Cs2Li3NaRb2S4 (space group Fmm2) | r2SCAN | static dielectric constant: 9.0
Ca4Bi2O (space group I4/mmm), +1.5% shear strain between [100] and [001] | r2SCAN | static dielectric constant: 33.2
Ag2Cl6NaSc (space group R3) | r2SCAN | static dielectric constant: 9.1
Be4OSe3 (space group P-43m) | r²SCAN+D4 | static dielectric constant: 9.6
As2Ba4BrH (space group R-3m) | PBEsol (remark: doubtful) | static dielectric constant: 19.4
P4Pt4Zr3 (space group I-42m) | PBEsol (remark: doubtful) | static dielectric constant: 20.6
In3Na3S2Se4 (space group C2/m) | r2SCAN | static dielectric constant: 14.6
Al5C3N (space group P63mc), +1% uniaxial strain along [11-20], other dimensions held | PBEsol | static dielectric constant: 15.6
SSe3Zn4 (space group I-42m) | PBEsol | static dielectric constant: 10.0
YSc3O8 (space group Cm) | PBEsol | static dielectric constant: 13.3
In2AlGaSe6 (space group P1) | r2SCAN | static dielectric constant: 10.4
zinc-blende ZnSe (space group F-43m), +3% uniaxial strain along [001], other dimensions held | r²SCAN+D3(BJ)-ATM | static dielectric constant: 9.7 [observed: unstrained ZnSe (F-43m): static permittivity = 8.66]
K2HfH6 (space group P-62m), +1.5% biaxial strain in the (0001) plane, other dimensions held | PBEsol | static dielectric constant: 7.4
Zn2AsN3 (space group Cmc21) | r²SCAN+D4 | static dielectric constant: 10.6
delafossite CuGaO2 (space group R-3m), at 10 GPa | PBEsol | static dielectric constant: 10.2
Al2Si2O7 (space group C2/m) | r²SCAN+D3(BJ) | static dielectric constant: 17.2
BaBi2O6Zr (space group R-3) | r2SCAN | static dielectric constant: 56.8
CdGa4O8Zn (space group C2/m) | r2SCAN | static dielectric constant: 12.5
zinc-blende BN | r2SCAN | static dielectric constant: 6.9 [observed: static permittivity = 7.1 (300 K, infrared reflectivity)]
α-cristobalite GeO2 (space group P41212), +0.75% uniaxial strain along [100] | r2SCAN | static dielectric constant: 5.3 [observed: unstrained GeO2 (P42/mnm): static permittivity = 14.5 (single crystal, in the basal plane, infrared reflectance)]
CuPS3 (space group P42/mnm), at 4 GPa | r2SCAN | static dielectric constant: 8.9
LuO6SbZr (space group P312) | r2SCAN | static dielectric constant: 16.7
CsGaH4 (space group F-43m) | PBEsol+D3(BJ) | static dielectric constant: 5.0
GeMg2O8Si2 (space group C2) | PBEsol | static dielectric constant: 9.8